formula	space group	system	theory	remark	magnetic moment [μ_B/atom]	measured
Mn$_{2}$FeTe$_{3}$	R-3c, rhombohedral	external pressure of 8 GPa	r2SCAN+rVV10	-	1.2	-
Mo2VReS8	P-6m2	-1% biaxial strain in the (0001) plane	PBE+D3(BJ)	-	0.1	-
MnB$_{2}$VO$_{6}$	R-3, rhombohedral	-	LAK	-	0.6	-
La$_{3}$Ni$_{5}$HfO$_{14}$	P321, trigonal	-	r²SCAN	-	0.1	-
NbCr$_{2}$Ru$_{3}$B$_{3}$	Pmma, orthorhombic	-	PBE	-	0.0	-
CoRhAs	P-62m, hexagonal	-	LAK	-	0.6	-
SrCa$_{2}$Cr$_{6}$Ge$_{6}$	Immm, orthorhombic	-	PBE	-	0.0	-
FeSn$_{2}$	Fmmm, orthorhombic	ε_[001] = +2%, uniaxial	WC	-	0.0	-
NbCr$_{2}$ZrP$_{4}$	Pm, monoclinic	external pressure of 6 GPa	LAK	-	0.6	-
CuAl2-type CrSb$_{2}$	-	AFM, alternating (110) planes	rSCAN	-	0.0	CrSb2 (I4/mcm): saturation moment per atom = 0.4 μB (saturation moment)
TiCoGe	P-62m, hexagonal	under biaxial strain of -1.5% in the (0001) plane	PBEsol	-	0.0	-
CuGaO$_{2}$	P3m1, trigonal	-	PBE	-	0.0	-
CdCl2-type NiI$_{2}$	-	-	vdW-DF2	not the ground state	0.7	-
Mn	Im-3m, cubic	-	PBE	not the ground state	0.9	-
YCrTeO6	P-31c	-	PBE+U	-	0.3	-
FePtNi$_{6}$	P4/mmm, tetragonal	+1.12% shear, axes [100] and [001]	LDA	-	0.8	-
Ti4NiCu3Al4	Pm	+1.5% biaxial strain in the (001) plane, other dimensions held	PBE	-	0.4	-
NiAs$_{2}$O$_{4}$	P4$_{2}$/mbc, tetragonal	-	LDA	-	0.3	-
Fe$_{2}$CoPd	P4/mmm, tetragonal	-	PBE	-	1.9	-
Hf$_{2}$VSiO$_{8}$	P-4m2, tetragonal	external pressure of 1.5 GPa	PBE	-	0.1	-
MnSe	Pmc2$_{1}$, orthorhombic	under uniaxial strain of -3% in the [100] direction, other dimensions fixed	PBE	-	0.0	-
CoNiTi$_{2}$O$_{6}$	R3, rhombohedral	ε_[0001] = +2.4%, uniaxial	HSE03	not the ground state	0.5	-
D03 Fe$_{3}$Ge	-	-	PBEsol	-	1.3	saturation moment per atom = 1.323 μB (saturation magnetisation)
FeCo$_{2}$Pt	Pmm2, orthorhombic	ε_[010] = +2.4%, uniaxial	LDA (VWN)	-	1.5	-